First-principles data

PBEsol predicts that 15R-silicon carbide (space group R3m) (+2.4% equibiaxial strain in (0001)) (remark: without LO-TO splitting) has a highest Γ-point phonon frequency of 899 cm⁻¹. As measured, unstrained SiC (15R, R3m) has a highest zone-centre phonon of 965 cm⁻¹ (Raman). HSE06 predicts that a two-dimensional structure of aluminum iodide (biaxially strained in plane by +1%) has an E_vac − E_CBM of 3.52 eV. GW (G0W0@PBEsol) predicts that MgZnO₂ (space group Pmc2₁) has a calculated band gap Eg of 3.83 eV. Experimentally, MgZnO2 (alloy, P63mc) has a band gap of 4.5 eV (film). r2SCAN+rVV10 predicts that GeSi₃C₄ (space group Pmm2) (-1% equibiaxial strain in (001)) has a V/N of 11.1 A^3/atom.